DFT results

1. Al3As2InSb2 (space group Cmm2, no. 35): MACE-MPA-0 (machine-learned potential) heat of formation -0.3 eV per atom
2. Ca6LiN2Na (space group P-6m2, no. 187): PET-OMAD-S (machine-learned potential) heat of formation -0.5 eV per atom
3. F2HNa3 (space group C2/m, no. 12): DFT-LDA heat of formation -2.0 eV per atom
4. BiS4Sc3Se2, 2D sheet: DFT-LDA (remark: doubtful: it includes the strain energy of another functional's geometry) heat of formation -1.5 eV per atom
5. Bi2Sb2STe2Se3 (space group Pm): PET-OMAD-S+D3(BJ) (machine-learned potential) heat of formation -0.3 eV per atom
6. Li2O6SbTa (space group R-3, no. 148): MACE-MPA-0 (machine-learned potential) heat of formation -2.3 eV per atom
7. ferroelectric lithium metatantalate: GGA-PBE heat of formation -2.7 eV per atom [expt.: formation enthalpy -1416 kJ/mol (rhombohedral, powder, 298 K, oxide melt solution calorimetry with thermochemical cycle)]
8. AlHfNi (space group P-62m, no. 189): PET-OMat-S (machine-learned potential) heat of formation -0.6 eV per atom
9. Zr2WTiSe8 (space group P2/m), sheet, 1 layer: vdW-DF-cx (remark: doubtful: it includes the strain energy of another functional's geometry) heat of formation -0.9 eV per atom
10. Hf2TiCo3Ge2Si (space group Pm): GGA-PBEsol heat of formation -0.7 eV per atom
11. Al2CuPt (space group P21, no. 4): GGA-PBEsol heat of formation -0.6 eV per atom
12. tetragonal zirconium(IV) oxide: GGA-PBE heat of formation -3.4 eV per atom [expt.: ZrO2 (monoclinic, P21/c): formation enthalpy -1100 kJ/mol (298 K)]